DFT results

ordered Ge0.25Si0.75 (space group P3m1, trigonal), ε_biax = +3% in the (0001) plane; DFT-PBEsol (remark: doubtful: the gap is so narrow that the bands may be inverted); effective mass of electrons: 0.13 m_0
Ba2ZrTiO6 (space group Fm-3m, cubic); AM05; calculated bandgap: 2.3 eV [measured: Ba2ZrTiO6 (alloy, Pm-3m): band gap = 3.3 eV (diffuse reflectance)]
tetragonal YOCl (space group P4/nmm); DFT-PBEsol; calculated bandgap: 4.9 eV
GaNO4 (space group P3121, trigonal); WC; calculated bandgap: 4.1 eV
GdGa3B3 (space group R3m, rhombohedral); MACE-MPA-0 (machine-learned potential); average volume per atom: 17 Å³ per atom
WTaTe4 (space group P-6m2, hexagonal), ε_biax = -1.5% in the (0001) plane; rev-vdW-DF2; average DOS within approximately ±0.2 eV of the Fermi level: 0.604 states/eV per atom; strain energy per atom: 5.655 meV per atom; half-trace of the in-plane stress tensor (compression negative): -2.250 GPa
NbReS4 (space group P-3m1, trigonal); DFT-PBEsol; average DOS within approximately ±0.4 eV of the Fermi level: 0.703 states/eV per atom; spin polarisation of the electronic states near the Fermi level: 3.50 %; maximum local spin moment: 0.204 μ_B
L12 Pd3Fe, ε_biax = +1.2% in the (001) plane; MEAM (force field); strain energy per atom: 1.796 meV per atom; half-trace of the in-plane stress tensor (compression negative): 1.640 GPa
beta-Tl; PET-OMat-S (machine-learned potential); longitudinal sound velocity vl (polycrystalline): 1.695 km s⁻¹; S-wave velocity of the polycrystalline material: 0.576 km s⁻¹; elastic Debye temperature θD: 61.82 K [measured: Tl (P63/mmc): transverse speed of sound = 480 m/s; Tl (hcp, P63/mmc): longitudinal speed of sound = 1630 m/s, or 1.63 km/s; Tl (phase not stated): Debye temperature = 78.5 K (low temperature limit)]
Bi2Te2Se, sheet, +3% biaxial strain in its plane; PBE+D3(BJ) (remark: doubtful); IP: 6.1 eV
Sr3Hf2SnO9 (space group P4/mmm); DFT-PBEsol; average volume per atom: 14 Å³ per atom
ZrN (space group P63/mmc, hexagonal), ε_biax = +0.75% in the (10-10) plane; PET-OMat-S (machine-learned potential); average volume per atom: 12 Å³ per atom [measured: unstrained ZrN (Fm-3m): volume = 11.99 Å³/atom (diffraction)]
Zr3N2 (space group R-3c, rhombohedral), ε_biax = -1.5% in the (10-10) plane; SevenNet-l3i5 (machine-learned potential); average volume per atom: 14 Å³ per atom
ordered NbAs0.5P0.5 (space group Cm, monoclinic), under uniaxial strain of -1% in the [100] direction; DFT-PBE; average volume per atom: 17 Å³ per atom
hexagonal BaCl2; PBE+D3(BJ); calculated bandgap: 4.6 eV
AgCuS (space group Cmcm, orthorhombic), ε_biax = +1.5% in the (001) plane; PET-OMat-S (machine-learned potential); average volume per atom: 19 Å³ per atom [measured: unstrained AgCuS (Cmcm): volume = 18.00 Å³/atom (diffraction)]
LiAgFeTe2 (space group C2/m); DFT (LDA) (remark: not the ground state); net magnetic moment μ: 0.6 Bohr magnetons per atom
Hf2MoN3 (space group Immm, orthorhombic); DFT-r2SCAN (remark: doubtful: it includes the strain energy of another functional's geometry); ΔHf: -1.4 eV atom⁻¹
ordered Mg0.2Zn0.8O (space group R3m, rhombohedral), +4.5% biaxial (0001) strain at constant perpendicular cell length; DFT-PBE; effective mass of electrons: 0.15 m_0
hexagonal LaCl3; PBE0; calculated bandgap: 6.4 eV [measured: band gap = 7.0 eV]
ordered HfS1.5Se0.5 (space group Imm2, orthorhombic); HSE06@PBE; calculated lowest direct bandgap: 1.059 eV
Ba2MgCl6 (space group P-3m1, trigonal); PET-MAD-S 1.6 (machine-learned potential); softest optical mode frequency at q = 0 (negative if unstable): -167.2 cm^-1
Ti2Ru2CN (space group I-4m2, tetragonal); DFT-PBEsol; average volume per atom: 11 Å³ per atom
HfSi3C3Sn (space group Cm, monoclinic); PET-OMat-S (machine-learned potential); bulk elastic modulus: 96 GPa